Computed values

Crystal  Symmetry  Functional  Result  experimental value
Ca3Zn2Sn3  No. 63  r²SCAN  Ca-3d N(EF) per eV per Ca atom 0.17; Zn-3d N(EF) per eV per Zn atom 0.005; Sn-5s N(EF) per eV per Sn atom 0.024; Sn-5p N(EF) per eV per Sn atom 0.19  -
V3CrGa2C2  No. 156  r²SCAN  density of states at the Fermi level 0.57 per eV per atom  -
Nb3Co4B7  No. 63  r²SCAN  Nb-4d N(EF) per eV per Nb atom 0.45; Co-3d N(EF) per eV per Co atom 0.75; B-2p N(EF) per eV per B atom 0.091  -
Mg3CrBr8  No. 12  r²SCAN+U+rVV10  mean Bader effective charge QB of Mg 1.71 e; mean Bader effective charge QB of Cr 1.29 e; mean Bader effective charge QB of Br -0.80 e  -
Ba5As2PO  No. 36  r²SCAN+rVV10  energy above the ground-state hull 78 meV/atom; E_coh per atom 4.24 eV per atom; mass density 5.20 g/cm^3  -
Mg4AuSn2  No. 65  r²SCAN  tin electric field gradient (Vzz) -15.9 ×10²¹ V/m²; quadrupole asymmetry parameter for tin 0.91  -
LiScVF6  No. 102  r²SCAN+U  site-projected magnetic moment of V 2.27 Bohr magnetons  -
indium sulfide  No. 11  r²SCAN  shear modulus G 10.2 GPa; Young's modulus of elasticity 27.3 GPa; Poisson ratio (ν) 0.34; mass density 4.26 g/cm^3; bulk modulus −V(∂P/∂V) 24.8 GPa; universal anisotropy index A^U 15  In2S3 (I41/amd): density = 4.63 g/cm³, bulk modulus = 63 GPa (powder, high-pressure X-ray diffraction)